First-principles data

## AuAg<sub>2</sub>Sn<sub>4</sub> in C2/m, no. 12, (001) face, 11.0-Å-thick slab
r2SCAN results
remark: doubtful
mean density of states in a window of roughly ±0.2 eV centred on E<sub>F</sub>: 0.380 states/eV per atom

## MgLaCu<sub>2</sub>, (10-10) surface slab, about 8 Å thick, with silver in place of the outermost copper
PBEsol results
mean density of states in a window of roughly ±0.2 eV centred on E<sub>F</sub>: 0.730 states/eV per atom

## Zr2O in Pnnm, (001) surface, 9.6 Å film
HSEsol results
mean density of states in a window of roughly ±0.2 eV centred on E<sub>F</sub>: 0.540 states/eV per atom

## V<sub>2</sub>IrC in P6<sub>3</sub>/mmc, no. 194, (11-20) face, 4.2-Å-thick slab
PBEsol results
mean density of states in a window of roughly ±0.2 eV centred on E<sub>F</sub>: 1.127 states/eV per atom

## CaPd<sub>2</sub>In<sub>7</sub> in I4/mmm, no. 139, (100) face, 9.2-Å-thick slab
r2SCAN+SOC results
remark: doubtful
mean density of states in a window of roughly ±0.2 eV centred on E<sub>F</sub>: 0.596 states/eV per atom

## Fe<sub>3</sub>Al in P6<sub>3</sub>/mmc, no. 194, (10-11) face, 9.0-Å-thick slab
PBEsol results
mean density of states in a window of roughly ±0.2 eV centred on E<sub>F</sub>: 0.983 states/eV per atom
spin polarisation of the electronic states near the Fermi level: -31.50 %
largest on-site spin moment: 2.510 μB

## AuBi2Sb in R-3m, (10-10) surface, 5.0 Å film
r2SCAN results
mean density of states in a window of roughly ±0.2 eV centred on E<sub>F</sub>: 0.238 states/eV per atom

## Fe3Al2B2 in Cmmm, (110) surface, 8.5 Å film
r2SCAN results
mean density of states in a window of roughly ±0.2 eV centred on E<sub>F</sub>: 0.449 states/eV per atom
spin polarisation of the electronic states near the Fermi level: -18.31 %
largest on-site spin moment: 2.591 μB

## MgZr<sub>3</sub>Pt<sub>2</sub>PdAl<sub>2</sub> in Amm2, no. 38, (010) face, 6.2-Å-thick slab
HSE06 results
remark: doubtful
mean density of states in a window of roughly ±0.2 eV centred on E<sub>F</sub>: 0.728 states/eV per atom

## TiTa<sub>2</sub>Ge<sub>2</sub> in P4/mbm, no. 127, (100) face, 10.1-Å-thick slab
HSEsol results
mean density of states in a window of roughly ±0.2 eV centred on E<sub>F</sub>: 0.515 states/eV per atom

## RuIr5 in P4/mmm, (110) surface, 3.8 Å film
PBEsol results
mean density of states in a window of roughly ±0.2 eV centred on E<sub>F</sub>: 1.841 states/eV per atom

## Pt<sub>2</sub>Ni<sub>3</sub>B<sub>2</sub> in C2/m, no. 12, (110) face, 8.4-Å-thick slab
OFR2 results
mean density of states in a window of roughly ±0.2 eV centred on E<sub>F</sub>: 0.620 states/eV per atom

## Sc<sub>5</sub>Ru<sub>4</sub>Ga in P4/mmm, no. 123, (101) face, 9.4-Å-thick slab
r2SCAN results
mean density of states in a window of roughly ±0.2 eV centred on E<sub>F</sub>: 0.690 states/eV per atom

## ZrTiSn in P4/nmm
r2SCAN results
mean density of states in a window of roughly ±0.2 eV centred on E<sub>F</sub>: 0.904 states/eV per atom

## Ba<sub>2</sub>TaS<sub>2</sub>Se<sub>2</sub> in I4/mmm, no. 139
r2SCAN+rVV10 results
mean density of states in a window of roughly ±0.2 eV centred on E<sub>F</sub>: 0.480 states/eV per atom

## K<sub>2</sub>MgCoH<sub>6</sub> in P-3m1, no. 164, (11-20) face, 8.6-Å-thick slab
SG4 results
mean density of states in a window of roughly ±0.2 eV centred on E<sub>F</sub>: 0.331 states/eV per atom

## SnGeTe<sub>3</sub> in P-31m, no. 162, 2D sheet, 1-layer
r2SCAN+rVV10 results
remark: doubtful
mean density of states in a window of roughly ±0.2 eV centred on E<sub>F</sub>: 0.445 states/eV per atom

## Nb<sub>5</sub>Se<sub>2</sub> in I4/mmm, no. 139
rVV10 results
mean density of states in a window of roughly ±0.2 eV centred on E<sub>F</sub>: 0.829 states/eV per atom

## Nb3MoCN2 in No. 71, (100) surface plane, 4.4 Å slab
WC results
remark: doubtful
mean density of states in a window of roughly ±0.2 eV centred on E<sub>F</sub>: 0.501 states/eV per atom

## Zr5AgIn4 in P4/mmm, (101) surface, 9.2 Å film
HSE06 results
mean density of states in a window of roughly ±0.2 eV centred on E<sub>F</sub>: 0.579 states/eV per atom

## TiZrTaSe<sub>6</sub> in R3, no. 146, 2D sheet, 1-layer
LDA results
remark: doubtful
mean density of states in a window of roughly ±0.2 eV centred on E<sub>F</sub>: 0.475 states/eV per atom

## WNi<sub>3</sub>Zn<sub>2</sub> in P4/mmm, no. 123
MS-PBEl results
mean density of states in a window of roughly ±0.2 eV centred on E<sub>F</sub>: 0.562 states/eV per atom

## L12 Fe<sub>3</sub>Ge
PBEsol results
mean density of states in a window of roughly ±0.2 eV centred on E<sub>F</sub>: 0.760 states/eV per atom
average Fermi velocity: 2.362 10⁵ m/s
spin polarisation of the electronic states near the Fermi level: -63.01 %
largest on-site spin moment: 2.103 μB
measured: ordered moment = 2.2 μB (for Fe, by magnetisation measurements)

## orthorhombic PtSi, (110) face, 9.1-Å-thick slab
WC results
mean density of states in a window of roughly ±0.2 eV centred on E<sub>F</sub>: 0.328 states/eV per atom